1. cubic Sr2Si in Fm-3m, -1.6% biaxial strain in the (001) plane: GAM average volume per atom 35 Å³ per atom [experiment: unstrained Sr2Si (Pnma): volume = 33.35 Å³/atom (diffraction)]
2. NiB in I41/amd: r²SCAN-L average volume per atom 8 Å³ per atom [experiment: NiB (Cmcm): volume = 8.02 Å³/atom (diffraction)]
3. Ti$_{2}$CuGe in P4/mmm, -1% (001) biaxial strain: r²SCAN+rVV10+SOC average volume per atom 14 Å³ per atom
4. CaEr2S3 in P-3m1: r2SCAN average volume per atom 22 Å³ per atom
5. PbCO$_{2}$Cl in C2/m, +2% (010) biaxial strain: vdW-DF-C09 average volume per atom 16 Å³ per atom
6. 1T-palladium diselenide: HISS average volume per atom 20 Å³ per atom [experiment: PdSe2 (Pbca): volume = 21.20 Å³/atom (diffraction)]
7. PdPtNi$_{8}$ in P4/m: r2SCAN average volume per atom 12 Å³ per atom
8. In2Ga4PBi5 in P3m1: PBEsol average volume per atom 32 Å³ per atom
9. Ca$_{4}$SeTe$_{3}$ in Cmmm: SevenNet-l3i5 (machine-learned potential) average volume per atom 31 Å³ per atom
10. defect chalcopyrite cadmium indium telluride in I$\bar{4}$, under 4 GPa pressure: PET-MAD-S 1.6 (machine-learned potential) average volume per atom 32 Å³ per atom [experiment: CdIn2Te4 (I-4) at ambient pressure: volume = 34.10 Å³/atom (diffraction)]
11. ZnMoO4 in I41/a, at 12 GPa: LDA average volume per atom 10 Å³ per atom [experiment: ZnMoO4 (P-1) at ambient pressure: volume = 14.27 Å³/atom (diffraction)]
12. TaRhSn in F$\bar{4}$3m, +3% (001) biaxial strain: N12 average volume per atom 20 Å³ per atom